{"compound": "Ga₂AuLa", "space_group": "R3̄m, No. 166", "system": "-1.5% isotropic strain within the (0001) plane", "method": "r2SCAN+SOC", "mean atomic volume [Å³/atom]": 21.8}
{"compound": "GaRh₂Pt", "space_group": "Cmmm, No. 65", "method": "HSE03", "mean atomic volume [Å³/atom]": 14.0}
{"compound": "TiCrSi₃C₅", "space_group": "P3m1, No. 156", "system": "+0.5% isotropic strain within the (0001) plane", "method": "r2SCAN+rVV10", "theoretical E_gap [eV]": 0.35}
{"compound": "GaIn₄P₄Sb", "space_group": "Imm2, No. 44", "method": "DFT-PBEsol", "lowest optical phonon frequency at Γ (imaginary shown as negative) [cm⁻¹]": 33.90}
{"compound": "K₃HCl₂", "space_group": "P3̄m1, No. 164", "system": "with the lattice vectors of Rb₃HCl₂", "method": "DSH", "theoretical E_gap [eV]": 6.38}
{"compound": "NaPS", "space_group": "P2₁/m, No. 11", "method": "optPBE-vdW", "formation enthalpy [eV/atom]": -0.69}
{"compound": "Ca4SnTe5", "space_group": "I4/mmm", "method": "DFT (r2SCAN)", "theoretical minimum direct band gap [eV]": 0.882}
{"compound": "GaCo₂Ta", "space_group": "Fm3̄m, No. 225", "system": "under biaxial strain of -3.6% in the (001) plane, other dimensions fixed", "method": "DFT (LDA)", "theoretical E_gap [eV]": 0.00}
{"compound": "cubic cadmium(II) fluoride", "system": "uniaxial [111] strain of -0.75%", "method": "hybrid DFT (HSE06)", "theoretical minimum direct band gap [eV]": 5.709, "experimental value": "unstrained CdF2 (Fm-3m): smallest direct gap = 8.7 eV"}
{"compound": "Al₂V₆NbTa₃", "space_group": "R3m, No. 160", "method": "DFT (r2SCAN)", "density ρ [g/cc]": 9.124, "average nearest-neighbor distance [Å]": 2.619, "lattice constant a [Å]": 4.908, "length of lattice vector c [Å]": 26.06, "average distance between Nb and its 16 nearest neighbours [Å]": 2.996, "average distance between Ta and its 16 nearest neighbours [Å]": 2.991}
{"compound": "Ag₂Ti", "space_group": "P6/mmm, No. 191", "method": "hybrid DFT (HSE06)", "mean atomic volume [Å³/atom]": 17.1}
{"compound": "MoReS₃Te", "space_group": "P3m1, No. 156", "system": "at 3 GPa", "method": "r2SCAN+D3(BJ)", "theoretical E_gap [eV]": 0.00}